Calculated properties

Calculations on RbK2AuSi4 (Pmmn) with HSE06 yield a calculated smallest valence-to-conduction band separation at the same k-point of 1.52 eV.

Calculations on KCrO2 (R3m) with PBE yield a calculated smallest valence-to-conduction band separation at the same k-point of 1.94 eV.

In experiments on NiI2 (P-3m1), the band gap is 1.65 eV (film, 1 layer, 5 K, scanning tunnelling spectroscopy). Calculations on NiI2 (Pnnm) with r²SCAN+rVV10 yield a calculated smallest valence-to-conduction band separation at the same k-point of 0.75 eV.

Calculations on cubic CaNbF$_6$ with r2SCAN yield a calculated smallest valence-to-conduction band separation at the same k-point of 0.67 eV.

With HSE06, we obtain for BaAc$_2$O$_4$ (P6$_3$/mmc) a calculated smallest valence-to-conduction band separation at the same k-point of 4.51 eV.

Calculations on CeV$_2$O$_7$ (Cmc2$_1$) with r2SCAN yield a calculated smallest valence-to-conduction band separation at the same k-point of 1.70 eV.

With r²SCAN+U, we obtain for MoTcCl7 (C2/m) a calculated smallest valence-to-conduction band separation at the same k-point of 1.82 eV.

Experimentally, Cu2CoO3 (Pmmn) has a band gap of 1.34 eV (nanostructure, diffuse reflectance). Calculations on Cu$_2$CoO$_3$ (Pmmn) with r²SCAN+U yield a calculated smallest valence-to-conduction band separation at the same k-point of 1.23 eV.

Calculations on CsWIF6 (R3m) with HSE06 yield a calculated smallest valence-to-conduction band separation at the same k-point of 2.79 eV.

Calculations on Ra2HgWO6 (R-3) with r²SCANh yield a calculated smallest valence-to-conduction band separation at the same k-point of 3.99 eV, a calculated density of 10.00 g/cm³ and an E$_{compound}$ − E$_{competing}$ phases of 34 meV per atom.

Calculations on Li3MnCuP2 (P4/nmm) with r2SCAN yield a calculated smallest valence-to-conduction band separation at the same k-point of 0.58 eV.

Calculations on Rb2HgSnO4 (P4/mmm) with r²SCANh yield a calculated smallest valence-to-conduction band separation at the same k-point of 1.69 eV, a calculated density of 6.59 g/cm³ and an E$_{compound}$ − E$_{competing}$ phases of 110 meV per atom.

As measured, LiZnN (F-43m) has a band gap of 1.91 eV (at an unstated temperature). Calculations on LiZnN (F-43m) with HSE06 yield a calculated smallest valence-to-conduction band separation at the same k-point of 1.95 eV.

Calculations on BaPt$_4$Se$_6$ (C2/m) with HSE06 yield a calculated smallest valence-to-conduction band separation at the same k-point of 1.11 eV.

Calculations on TlLa$_2$CuSe$_4$ (Cmcm) with HSE06 yield a calculated smallest valence-to-conduction band separation at the same k-point of 1.98 eV.

Calculations on LuMg$_2$TaO$_6$ (R3) with HSE06 yield a calculated smallest valence-to-conduction band separation at the same k-point of 6.09 eV and an E$_{compound}$ − E$_{competing}$ phases of 50 meV per atom.

Calculations on Al3CrO6 (R3) with HSE06 yield a calculated smallest valence-to-conduction band separation at the same k-point of 5.66 eV.

Calculations on hexagonal perovskite Ba$_3$MgSb$_2$O$_9$ with HSE06 yield a calculated smallest valence-to-conduction band separation at the same k-point of 4.82 eV.

With HSE06, we obtain for NaBaP (P63/mmc) a calculated smallest valence-to-conduction band separation at the same k-point of 1.51 eV.

With HSE06, we obtain for Y2TeI4 (P21/m) a calculated smallest valence-to-conduction band separation at the same k-point of 2.03 eV.

With HSE06, we obtain for Ba$_2$Mn$_3$As$_4$ (Amm2) a calculated smallest valence-to-conduction band separation at the same k-point of 0.73 eV.

With r2SCAN, we obtain for MnInO3 (P63cm) a calculated smallest valence-to-conduction band separation at the same k-point of 0.83 eV.

Calculations on Mn$_2$F$_7$ (C2) with r²SCAN+rVV10 yield a calculated smallest valence-to-conduction band separation at the same k-point of 0.87 eV.

Calculations on Na2LiAs (P63/mmc) with HSE06 yield a calculated smallest valence-to-conduction band separation at the same k-point of 1.14 eV.

Calculations on cubic perovskite CsHgF$_3$ with HSE06 yield a calculated smallest valence-to-conduction band separation at the same k-point of 4.74 eV, a calculated density of 6.61 g/cm³ and an E$_{compound}$ − E$_{competing}$ phases of -22 meV per atom.

With HSE06, we obtain for CsAcO2 (R-3m) a calculated smallest valence-to-conduction band separation at the same k-point of 3.74 eV.

Calculations on KLi$_2$NbO$_4$ (P6$_3$cm) with r²SCANh yield a calculated smallest valence-to-conduction band separation at the same k-point of 5.88 eV, a calculated density of 3.02 g/cm³ and an E$_{compound}$ − E$_{competing}$ phases of 58 meV per atom.

With HSE06, we obtain for lead lutetium tantalate (Pb$_2$LuTaO$_6$) (I4) a calculated smallest valence-to-conduction band separation at the same k-point of 3.53 eV.

In experiments on K0.5Bi0.5TiO3 (alloy, P4mm), the optical gap is 3.01 eV (ceramic, direct, (αhν)^2 plot, UV-visible Tauc plot). Calculations on KBiTi$_2$O$_6$ (Pmm2) with HSE06 yield a calculated smallest valence-to-conduction band separation at the same k-point of 4.64 eV.

With PBE, we obtain for rhombohedral perovskite cesium germanium bromide a calculated smallest valence-to-conduction band separation at the same k-point of 1.42 eV.

With HSE06, we obtain for La$_2$SeS$_2$ (Pnma) a calculated smallest valence-to-conduction band separation at the same k-point of 1.47 eV, a calculated density of 5.39 g/cm³ and an E$_{compound}$ − E$_{competing}$ phases of -8 meV per atom.

With r²SCANh, we obtain for barium antimonate (BaSb$_2$O$_6$) (P$\bar{3}$1m) a calculated smallest valence-to-conduction band separation at the same k-point of 4.87 eV, a calculated density of 5.61 g/cm³ and an E$_{compound}$ − E$_{competing}$ phases of -156 meV per atom.